Computed values

## BaO6PbTi2 (space group P4/mmm, tetragonal)
MACE-MPA-0 (machine-learned potential) results
volume: 12.8 Å³/atom

## Cd4S3Se (space group Amm2, orthorhombic)
PET-OMat-S (machine-learned potential) results
volume: 27.1 Å³/atom

## Se4TaW (space group P-3m1, trigonal), +0.5% equibiaxial strain in (0001)
rev-vdW-DF2 results
volume: 21.6 Å³/atom

## Ge3SeTe2 (space group C2/m, monoclinic), 4 GPa
PBEsol results
volume: 22.8 Å³/atom

## Ba6GaN5 (space group P63/mcm)
r2SCAN+D3(BJ) results
volume: 24.5 Å³/atom

## S3SeTeZn5 (space group R3m, rhombohedral)
PBEsol results
volume: 21.5 Å³/atom

## CaLiBi (space group P4/nmm)
r²SCAN results
volume: 26.5 Å³/atom

## LiAg2Ge (space group Fm-3m)
PET-MAD-S 1.6 (machine-learned potential) results
volume: 16.1 Å³/atom
experiment: volume 15.82 Å³/atom (diffraction)

## NbSi2V (space group Cmmm, orthorhombic)
PBE results
volume: 14.5 Å³/atom

## Cl2KRb (space group P4/mmm, tetragonal), uniaxially strained by -0.8% along [001]
PET-OMAD-S (machine-learned potential) results
volume: 27.6 Å³/atom

## BaBiSr (space group Imm2, orthorhombic), -2.4% equibiaxial strain in (100)
PBE results
volume: 41.8 Å³/atom

## VNbO4 (space group Pmma)
MACE-MPA-0 (machine-learned potential) results
volume: 18.7 Å³/atom

## ZrPtSe4 (space group P2/c), +0.5% biaxial strain in the (100) plane
PET-MAD-S 1.6+D3(BJ) (machine-learned potential) results
volume: 23.6 Å³/atom

## MgSSeZn (space group R3m, rhombohedral)
PET-OMAD-S (machine-learned potential) results
volume: 22.5 Å³/atom

## AsCaFe2P (space group P3m1, trigonal), 4 GPa
LDA results
volume: 15.4 Å³/atom

## InSbSeTe (space group Ima2, orthorhombic)
PBEsol results
volume: 28.2 Å³/atom

## NSiTaV (space group R3m, rhombohedral), 1.5 GPa
PBEsol results
volume: 12.2 Å³/atom

## AsSbSnZn (space group R3m, rhombohedral)
PET-OMAD-S (machine-learned potential) results
volume: 27.7 Å³/atom

## LuTaYZr (space group Pmm2, orthorhombic), -1.5% equibiaxial strain in (001)
SevenNet-l3i5 (machine-learned potential) results
volume: 24.5 Å³/atom

## zincblende GaN (space group F-43m, cubic)
MACE-MPA-0+D3(BJ) (machine-learned potential) results
volume: 11.4 Å³/atom
experiment: GaN (P63mc): volume 11.52 Å³/atom (diffraction)

## Hf2Se6Zr (space group P-3m1, trigonal), +1.2% equibiaxial strain in (0001)
PET-OMat-S+D3(BJ) (machine-learned potential) results
volume: 24.7 Å³/atom

## In5P3Sb2 (space group Cm, monoclinic), +1.2% equibiaxial strain in (001)
PBEsol results
volume: 29.1 Å³/atom

## MoN (space group P6_3/mmc, hexagonal)
PBE results
volume: 10.1 Å³/atom
experiment: MoN (P63mc): volume 10.01 Å³/atom (diffraction)

## rocksalt CHf, uniaxially strained by +1% along [001]
PBEsol results
volume: 12.4 Å³/atom

## 24R-SiC (space group R3m)
MACE-MPA-0+D3(BJ) (machine-learned potential) results
volume: 10.3 Å³/atom
experiment: volume 10.37 Å³/atom (24-layer polytype, diffraction)

## WSO6 (space group I4/mmm), at 7.5 GPa
PET-OMat-S (machine-learned potential) results
volume: 11.0 Å³/atom

## Mg3N4Zn3 (space group P2/m, monoclinic)
r²SCAN results
volume: 12.0 Å³/atom

## SrC2-II (space group C2/c)
PBE results
volume: 19.6 Å³/atom
experiment: volume 19.25 Å³/atom (diffraction)

## Co3GaSnS2 (space group R-3m)
PBEsol results
volume: 14.2 Å³/atom

## S3SeV2 (space group P3m1, trigonal)
PBE+D3(BJ) results
volume: 16.9 Å³/atom

## MgHgZn2S4 (space group P3m1), P3m1 order with 20% unlike pairs
PBE results
volume: 22.5 Å³/atom

## C3HfTa2 (space group Immm, orthorhombic), +2.25% equibiaxial strain in (001)
SevenNet-l3i5 (machine-learned potential) results
volume: 12.0 Å³/atom